Computed values

Q: What does PW91 give for WGe2 [I4/mmm]?
A: The density of electronic states g(E) within roughly 0.2 eV on either side of the Fermi level is 0.279 states/eV per atom and the mean Fermi speed is 4.612 10⁵ m/s.

Q: What does LDA give for Os2CdZn4Ga [R-3m]?
A: The density of electronic states g(E) within roughly 0.2 eV on either side of the Fermi level is 0.355 states/eV per atom.

Q: What does PBE give for TiBiAl2O6 [R32]?
A: The density of electronic states g(E) within roughly 0.2 eV on either side of the Fermi level is 0.330 states/eV per atom, the spin polarization P close to the Fermi level is 99.92 % and the max. atomic spin moment m_s is 0.738 Bohr magnetons.

Task: estimate the GFN1-xTB (tight binding) result for PbSiGe6 [Amm2] (-1.6% uniaxial strain along [010]) (remark: doubtful: the k-mesh, or the interpolation on it, may be too coarse).
Answer: density of electronic states g(E) within roughly 0.2 eV on either side of the Fermi level 0.069 states/eV per atom

Task: estimate the PBE result for LiTaF3 [P6_3/mmc] (-0.8% uniaxial strain along [1-100]).
Answer: density of electronic states g(E) within roughly 0.2 eV on either side of the Fermi level 0.915 states/eV per atom, elastic strain energy 0.005 meV per atom and uniaxial stress (tension positive) -0.050 GPa

Q: What does PBEsol give for a 2D form of NbMoSe2Te2 (+3% biaxial strain in its plane)?
A: The density of electronic states g(E) within roughly 0.2 eV on either side of the Fermi level is 0.513 states/eV per atom, the elastic strain energy is 15.78 meV per atom and the mean in-plane 2D stress (positive = tensile) is 2.467 N/m.

Q: What does PBE give for a 2D form of Ta2NiSe5?
A: The density of electronic states g(E) within roughly 0.2 eV on either side of the Fermi level is 0.204 states/eV per atom.

Q: What does r2SCAN+D3(BJ) give for KIn2CSb [P4mm] (-1.5% biaxial strain in the (001) plane) (remark: doubtful)?
A: The density of electronic states g(E) within roughly 0.2 eV on either side of the Fermi level is 0.259 states/eV per atom.

Task: estimate the PBE result for Tl2MnCoBr6 [P-3m1] (+1.5% biaxial strain in the (0001) plane).
Answer: density of electronic states g(E) within roughly 0.2 eV on either side of the Fermi level 0.694 states/eV per atom, max. atomic spin moment m_s 4.246 Bohr magnetons, elastic strain energy 0.923 meV per atom and average in-plane stress (σ_xx + σ_yy)/2 (tensile > 0) 0.357 GPa

Task: estimate the SCAN result for AlCNi3 [Pm-3m] (+4.5% uniaxial strain along [110]).
Answer: density of electronic states g(E) within roughly 0.2 eV on either side of the Fermi level 0.403 states/eV per atom

Q: What does LDA give for TiMoTe4 [P-6m2] (+2.25% shear strain between [1-100] and [11-20])?
A: The density of electronic states g(E) within roughly 0.2 eV on either side of the Fermi level is 0.361 states/eV per atom.

Q: What does r2SCAN+rVV10 give for Pt3AlPb2I2 [Imm2]?
A: The density of electronic states g(E) within roughly 0.2 eV on either side of the Fermi level is 0.361 states/eV per atom.

Q: What does PBE give for Hf3ZrN4 [Pm-3m]?
A: The density of electronic states g(E) within roughly 0.2 eV on either side of the Fermi level is 0.320 states/eV per atom.

Task: estimate the PBE result for L10 PtZn (-3.6% biaxial strain in the (001) plane).
Answer: density of electronic states g(E) within roughly 0.2 eV on either side of the Fermi level 0.258 states/eV per atom, mean Fermi speed 10.95 10⁵ m/s and average in-plane stress (σ_xx + σ_yy)/2 (tensile > 0) -8.397 GPa

Q: What does RPBE give for Ta2S5 [P2/m]?
A: The density of electronic states g(E) within roughly 0.2 eV on either side of the Fermi level is 0.556 states/eV per atom.

Task: estimate the revPBE result for SrSi2 [P-3m1] (on the lattice of CaSi2).
Answer: density of electronic states g(E) within roughly 0.2 eV on either side of the Fermi level 0.226 states/eV per atom and mean Fermi speed 6.232 10⁵ m/s

Q: What does revTPSS give for Ti6AlSb [P-6m2] (at 7.5 GPa)?
A: The density of electronic states g(E) within roughly 0.2 eV on either side of the Fermi level is 0.983 states/eV per atom.

Task: estimate the r2SCAN result for GeScSbSe2Te2 [I-4m2] (-1.2% uniaxial strain along [001]) (remark: doubtful).
Answer: density of electronic states g(E) within roughly 0.2 eV on either side of the Fermi level 0.098 states/eV per atom

Task: estimate the revTPSS result for NiFe [C2/m].
Answer: density of electronic states g(E) within roughly 0.2 eV on either side of the Fermi level 0.817 states/eV per atom, mean Fermi speed 3.236 10⁵ m/s, spin polarization P close to the Fermi level -61.67 % and max. atomic spin moment m_s 2.688 Bohr magnetons
Measurements on NiFe (alloy, Fm-3m) find an ordered moment of 2.6 μB (for Fe, neutron diffuse scattering).

Q: What does PBEsol give for VPt3 [Pm-3m]?
A: The density of electronic states g(E) within roughly 0.2 eV on either side of the Fermi level is 1.147 states/eV per atom, the spin polarization P close to the Fermi level is 73.12 % and the max. atomic spin moment m_s is 1.365 Bohr magnetons.
Measurements on VPt3 (phase not stated) find an ordered moment of 1 μB (for V, 1.7 K, atomically ordered).

Q: What does LDA give for CuGaO2 [I4mm] (at 8 GPa)?
A: The density of electronic states g(E) within roughly 0.2 eV on either side of the Fermi level is 0.307 states/eV per atom and the mean Fermi speed is 5.035 10⁵ m/s.

Task: estimate the r2SCAN result for a 2D form of TaSn3Se8 (remark: doubtful).
Answer: density of electronic states g(E) within roughly 0.2 eV on either side of the Fermi level 0.234 states/eV per atom

Task: estimate the PBEsol result for Ta3W2Ru5 [P2/m] (+2% biaxial strain in the (001) plane, other dimensions held).
Answer: density of electronic states g(E) within roughly 0.2 eV on either side of the Fermi level 0.627 states/eV per atom

Q: What does PBEsol+D3(BJ) give for Zn3PSb [Pmm2]?
A: The density of electronic states g(E) within roughly 0.2 eV on either side of the Fermi level is 0.177 states/eV per atom.

Q: What does r2SCAN+rVV10 give for TiSnSe4 [P2/m] (at 4 GPa)?
A: The density of electronic states g(E) within roughly 0.2 eV on either side of the Fermi level is 0.228 states/eV per atom.

Task: estimate the PW91 result for LaCu2 [P6/mmm].
Answer: density of electronic states g(E) within roughly 0.2 eV on either side of the Fermi level 0.658 states/eV per atom and mean Fermi speed 5.152 10⁵ m/s

Q: What does LDA give for ZrRe2Mo [P2/m] (at 10 GPa)?
A: The density of electronic states g(E) within roughly 0.2 eV on either side of the Fermi level is 0.645 states/eV per atom and the mean Fermi speed is 5.725 10⁵ m/s.

Q: What does LDA give for ordered PtGe0.5Si0.5 [Pmc2_1] (+2% biaxial strain in the (001) plane, other dimensions held)?
A: The density of electronic states g(E) within roughly 0.2 eV on either side of the Fermi level is 0.254 states/eV per atom.

Task: estimate the TPSS result for WNbO4 [Cmmm] (at 10 GPa).
Answer: density of electronic states g(E) within roughly 0.2 eV on either side of the Fermi level 0.464 states/eV per atom

Q: What does PBEsol give for HfVN2 [P-6m2] (+1.2% biaxial strain in the (0001) plane)?
A: The density of electronic states g(E) within roughly 0.2 eV on either side of the Fermi level is 0.497 states/eV per atom, the mean Fermi speed is 3.211 10⁵ m/s, the elastic strain energy is 5.256 meV per atom and the average in-plane stress (σ_xx + σ_yy)/2 (tensile > 0) is 6.883 GPa.

Q: What does LDA give for NbAsF [Cmmm]?
A: The density of electronic states g(E) within roughly 0.2 eV on either side of the Fermi level is 0.579 states/eV per atom.

Q: What does PBEsol give for Ti4CN [I-4m2] (+1% biaxial strain in the (001) plane, other dimensions held)?
A: The density of electronic states g(E) within roughly 0.2 eV on either side of the Fermi level is 0.543 states/eV per atom, the elastic strain energy is 3.852 meV per atom and the average in-plane stress (σ_xx + σ_yy)/2 (tensile > 0) is 4.842 GPa.